DFT results

Rn (Im-3m), at 1.5 GPa / HSE06+D3 / computed E_gap 5.80 eV
ZnHg2MgTe4 (R3m), R3m order with 40% unlike pairs / mBEEF / computed E_gap 0.32 eV
AlScPAs (Cm) / MS2 (remark: doubtful: it includes the strain energy of another functional's geometry) / enthalpy of formation -0.81 eV atom⁻¹
MoFe3 (P63/mmc) / PBEsol / average volume per atom 11.2 Å^3/atom
Ni5Co2Mn (Cmmm) / SCAN (remark: doubtful: it includes the strain energy of another functional's geometry) / enthalpy of formation -0.06 eV atom⁻¹
A15 PtV3 (Pm-3n) / TM / average volume per atom 13.6 Å^3/atom [measured: volume 13.89 Å³/atom (diffraction)]
Sn3GaAu2Ca2 (Cm), at 0.5 GPa / r2SCAN / electronic density of states near the Fermi level (within about 0.2 eV) 0.278 states/eV per atom
P4S9 (P21/c) / r2SCAN+D3(BJ) / average volume per atom 24.9 Å^3/atom [measured: volume 25.03 Å³/atom (diffraction)]
PbCo2La2Ge3Si2 (Cm) / HSE06 / electronic density of states near the Fermi level (within about 0.4 eV) 0.277 states/eV per atom
Cs3SbBr6 (Fm-3m) / revTPSS / average volume per atom 48.0 Å^3/atom
MoMnSr2O6 (I4/m) / AM05+SOC (remark: doubtful) / computed E_gap 0.00 eV
Zn2Au4ScMg (R-3m), R-3m order with 100% unlike pairs / v2-sregTM / electronic density of states near the Fermi level (within about 0.4 eV) 0.362 states/eV per atom
TaHf (Pm-3m), -2.25% biaxial strain in the (001) plane, other dimensions held / LDA (remark: without LO-TO splitting) / maximum zone-center phonon frequency (no LO-TO splitting) 162 cm-1
Pb5Sr3O8 (I4mm) / r2SCAN / electron effective mass m* 0.91 m_e
KScSSe (R3m) / MACE-MPA-0 (machine-learned potential) / average volume per atom 24.9 Å^3/atom
SnMg6O8 (Fm-3m) / PBEsol / enthalpy of formation -2.56 eV atom⁻¹
USiS (P4/nmm) / TM / electronic density of states near the Fermi level (within about 0.2 eV) 1.184 states/eV per atom / electron spin polarization in an energy window around EF 70.35 % / maximum local spin moment 1.690 Bohr magnetons
InCo6Fe5 (Immm), +1.6% biaxial strain in the (001) plane, other dimensions held / HISS / computed E_gap 0.00 eV
PbAg7 (Fm-3m) / LDA / enthalpy of formation 0.06 eV atom⁻¹
Fe2CoGe (F-43m) / WC / net magnetic moment μ 1.25 Bohr magnetons per atom [measured: saturation moment per atom 1.35 μB (polycrystal, 5 K, SQUID magnetometry at 5 T)]
OsMnCsO6 (P-31m) / PBEsol / electronic density of states near the Fermi level (within about 0.4 eV) 0.393 states/eV per atom / electron spin polarization in an energy window around EF 18.11 % / maximum local spin moment 1.538 Bohr magnetons / E − E(P312 ordering) 102.8 meV atom⁻¹
Lu2Ba2S5 (Ima2) / PET-OMAD-S (machine-learned potential) / enthalpy of formation -1.95 eV atom⁻¹
Lu2IrCo (P4/mmm) / revTPSS (remark: doubtful: the cell may not be fully relaxed) / average volume per atom 16.2 Å^3/atom
Hg2PdHf (P4/mmm) / MS-PBEl / average volume per atom 19.2 Å^3/atom